Simulation summary

PET-MAD-S 1.6+D3(BJ) (machine-learned potential) gives SnO$_2$ (P6$_3$mc, #186) a volume of 13.1 Å³/atom. Experiment gives SnO2 (P42/mnm) a volume of 11.91 Å³/atom (diffraction).

MACE-MPA-0 (machine-learned potential) predicts that PbBiFeZrO6 (Imm2) has a volume of 15.2 Å³/atom.

DFT (r2SCAN) gives Au4CuAgSn6 (P3m1) a volume of 22.3 Å³/atom.

DFT (PBE) gives MgSn3Se4 (Pm-3m) a volume of 26.4 Å³/atom.

DFT-LDA gives MoSeTe (Pnma, #62) a volume of 21.9 Å³/atom.

DFT (PBE) predicts that TiSiO4 (P2) has a volume of 16.6 Å³/atom.

DFT (PBEsol) predicts that Cu$_2$Ni (Fmmm, #69) has a volume of 11.0 Å³/atom.

PBE+D3(BJ) gives In2TeSe (P4/mmm) a volume of 27.4 Å³/atom.